Simulation summary

formula	space group	system	method	remark	result	experiment
tetragonal AuGaNi2	P4/mmm, No. 123	-	DFT (r2SCAN)	-	ab-plane electron-phonon resistivity at 300 K 35.11 μΩ·cm; e-ph resistivity at 300 K (I ∥ c) 26.30 μΩ·cm; e-ph coupling constant 0.134; electronic MFP λe (T = 300 K) 10.60 nm	-
cubic H6Na2Pd	Fm-3m, No. 225	-	r2SCAN+D3(BJ)	-	average electron effective mass 0.42 m_e	-
alpha-GeTe	R3m	+0.5% uniaxial strain along [1-100]	DFT (r2SCAN)	-	average volume per atom 28.0 Å³/atom	unstrained GeTe (Fm-3m): volume = 26.81 Å³/atom (diffraction)
tetragonal Sb2SnZn	I-42d, No. 122	-	DFT (r2SCAN)	-	length of lattice vector a 6.312 Å; c-axis lattice parameter 12.67 Å; density 5.626 g/cm3; ⟨dNN⟩ 2.693 Å; average nearest-neighbor distance around Sn (CN = 4) 2.834 Å	a = 6.273, c = 12.546 Å (chalcopyrite, 298 K), density = 5.752 g/cm³ (chalcopyrite, X-ray)
rhombohedral C2LiLuO6	R-3, No. 148	uniaxial [0001] strain of +1.6%	r2SCAN+D4	-	static k value 10.7	-
cubic CoRuTaZn	F-43m, No. 216	-	SevenNet-l3i5 (machine-learned potential)	-	formation enthalpy -0.31 eV per atom	-
PbInFeF6	P3m1	-	PBEsol+DMFT	-	computed band gap 3.79 eV	-
monoclinic FLuO	P21/c, No. 14	-	DFT-PBEsol	-	average volume per atom 13.2 Å³/atom	-
rhombohedral CrRbS2	R3m, No. 160	ε_biax = +2% in the (10-10) plane, all other strains zero	DFT-PBEsol	-	min. optical phonon freq. at Γ (imag. as negative) 76.96 1/cm	-
tetragonal AlBCu2Se4	I-4, No. 82	uniaxial [001] strain of +1.5%	vdW-DF3-opt1	-	average volume per atom 19.1 Å³/atom	-
zircon-type O4SiZr	-	-1% (110) biaxial strain	rigid-ion Morse (force field)	-	average volume per atom 10.8 Å³/atom	unstrained O4SiZr (I41/amd): volume = 10.88 Å³/atom (diffraction)
monoclinic Al2Ga3N4P	Cm, No. 8	-1% (010) biaxial strain	DFT-PBEsol	-	min. optical phonon freq. at Γ (imag. as negative) 99.88 1/cm	-
orthorhombic Co2MoTa	Cmmm, No. 65	-	DFT-PBEsol	-	transverse acoustic velocity vT in polycrystalline form 2.581 km s⁻¹; elastic-constant Debye temperature TD 367.3 K	-
monoclinic ordered Hf0.5Ti0.5Te3	Pm, No. 6	-	r2SCAN+rVV10	-	bulk modulus B 33 GPa	-
AlB2-type B2Sc	-	under uniaxial strain of +3% in the [0001] direction, other dimensions fixed	OFR2	-	near-Fermi-level density of states (DOS, window half-width ≈ 0.2 eV) 0.319 states/eV per atom; average electron speed at the Fermi level 5.960 10⁵ m/s; strain energy 10.10 meV atom⁻¹; uniaxial stress (tension positive) 10.70 GPa	-
orthorhombic AgSSeY	Cmm2, No. 35	-	GW (G0W0@PBEsol)	-	computed lowest direct bandgap 1.705 eV	-
monoclinic Cu3Pt	C2/m, No. 12	at the lattice parameters of PtAu3	DFT (r2SCAN)	without LO-TO splitting	highest optical phonon frequency at Γ 117 1/cm	-
tetragonal BaO4Se	I41/amd, No. 141	at the lattice parameters of SrSeO4	DFT (r2SCAN)	-	⟨dNN⟩ 1.779 Å; average Ba-site bond length (8 nearest neighbors) 2.611 Å	-
tetragonal Cl4K2Se	I4/mmm, No. 139	at the lattice parameters of K2TeCl4	hybrid DFT (HSE06)	without LO-TO splitting	highest optical phonon frequency at Γ 266 1/cm	-
CoTeI	Pmmn	+1.6% uniaxial strain along [100]	r2SCAN+rVV10	-	average volume per atom 26.4 Å³/atom	-
tetragonal O2Zr	-	under uniaxial strain of +2% in the [001] direction, other dimensions fixed	rigid-ion Morse (force field)	doubtful	strain energy 8.935 meV atom⁻¹; uniaxial stress (tension positive) 12.79 GPa	-
tetragonal GeHf2O8Zr	I-4, No. 82	-	hybrid DFT (HSE06)	-	average volume per atom 10.8 Å³/atom	-
cubic AsRuTa	F-43m, No. 216	-	r2SCAN+rVV10	-	mh* (harmonic average over directions) 0.613 m_e	-
RbICl	Cm	-	DFT-PBEsol	without LO-TO splitting	highest optical phonon frequency at Γ 272 1/cm	-
tetragonal BaO6Ta2	P4/mmm, No. 123	-	TM	-	average volume per atom 14.2 Å³/atom	-
rhombohedral ordered Ba0.5Ca0.5S	R-3m, No. 166	+0.8% (0001) biaxial strain	LMBJ	-	computed band gap 3.22 eV	-
Bi2O2Te	I4/mmm	-0.8% biaxial strain in the (001) plane	hybrid DFT (HSE06)	without LO-TO splitting	highest optical phonon frequency at Γ 410 1/cm	-
anatase O2Ti	-	+0.8% (001) biaxial strain	Buckingham (force field)	-	average volume per atom 11.4 Å³/atom	unstrained O2Ti (I41/amd): volume = 11.36 Å³/atom (diffraction)
rhombohedral O3Te	R-3c, No. 167	-	hybrid DFT (HSE06)	-	computed band gap 2.87 eV	band gap = 3.25 eV (VF3-type rhombohedral (phase I, beta-O3Te), powder)
cubic Al2RuTi	Fm-3m, No. 225	at the lattice parameters of TiAgAl2	WC	-	near-Fermi-level density of states (DOS, window half-width ≈ 0.2 eV) 1.166 states/eV per atom; average electron speed at the Fermi level 2.309 10⁵ m/s; spin polarization around the Fermi energy 60.85 %; largest on-site spin moment 0.424 μ_B	-
rhombohedral MoTa4	R-3m, No. 166	-	LAK	-	average volume per atom 18.4 Å³/atom	-
black P	-	sheared by +4.5% between the [100] and [001] axes	HSE06+D3(BJ)	-	computed band gap 0.00 eV	unstrained P (black phosphorus, Cmce): band gap = 0.3 eV (bulk)